Computed values

Calculations on RuAlCo in No. 25 with PBEsol+DMFT (remark: not the ground state) yield a computed band-gap energy of 0.00 eV.
With PET-MAD-S 1.6 (machine-learned potential), we obtain for Ir2ZnGa in No. 225 an incompressibility of 222 GPa.
With rev-vdW-DF2, we obtain for Ga7AlTe3Se5 in P3m1 (+0.75% biaxial strain in the (0001) plane) a volume per atom of 27.4 Å³ per atom.
Calculations on MgCoGa in P4/nmm with PBEsol+DMFT yield a computed band-gap energy of 0.00 eV.
Calculations on ilmenite cadmium metastannate with r2SCAN+D3(BJ)-ATM yield a computed band-gap energy of 1.83 eV. Experimentally, it has a band gap of 3.07 eV (ilmenite).
With vdW-DF3-opt1, we obtain for C7H4I2O in No. 4 a CBM effective mass of 3.05 m₀.
Calculations on Co2In3 in P-3m1 with PBEsol yield a density of states within about 0.2 eV of the Fermi energy of 0.940 states/eV per atom, a spin polarisation near the Fermi level of -22.57 % and a maximum local spin moment of 0.332 Bohr magnetons.
Calculations on BaSn5 in No. 191 with LDA (remark: doubtful: it includes the strain energy of another functional's geometry) yield a formation energy from the elements of -0.35 eV/atom.
With MACE-MPA-0 (machine-learned potential), we obtain for FeAg2Al3Ga3 in No. 189 a lowest optical-branch frequency at the BZ center (negative for an imaginary mode) of 47.05 1/cm.
Calculations on bcc aluminium (under an applied pressure of 5 GPa) with AM05 yield a density of states within about 0.2 eV of the Fermi energy of 0.397 states/eV per atom and an average electron speed at the Fermi level of 15.96 10⁵ m/s.
With r2SCAN, we obtain for Pt7Al in No. 225 a lattice parameter a of 7.839 Å, a ρ of 19.20 g/cc, a nearest-neighbor distance averaged over all atoms of 2.771 Å, a shortest Pt–neighbor distance in the first coordination shell of 2.771 Å and a maximum first-shell bond length around platinum of 2.771 Å.
Calculations on hexagonal dilithium peroxide (initialized in the P63/mmc phase) with HSE06 yield a computed band-gap energy of 4.37 eV. As measured, LiO (P63/mmc) has an optical gap of 3.0 eV (powder, 295 K, UV/Vis diffuse reflectance).
Calculations on C6H28N6S6Pb2 in P-1 with MACE-MPA-0 (machine-learned potential) yield a polycrystalline shear modulus in the Voigt-Reuss-Hill approximation of 4.08 GPa, a Hill-averaged Young's modulus of 11.04 GPa, a Poisson's ratio (Hill) of 0.352, a polycrystalline longitudinal sound velocity of 2.837 km s⁻¹, a transverse acoustic velocity vT in polycrystalline form of 1.355 km s⁻¹ and a Debye temperature (elastic) of 196.5 K.
Calculations on Ag8InSn2 in No. 12 with rev-vdW-DF2 yield a computed band-gap energy of 0.00 eV.
Calculations on NiRuF6 in No. 149 with r2SCAN-L (remark: doubtful: it includes the strain energy of another functional's geometry) yield a formation energy from the elements of -1.92 eV/atom.
Calculations on CrPt7 in No. 139 (+1.5% axial strain in the [001] direction) with r2SCAN yield a volume per atom of 15.1 Å³ per atom.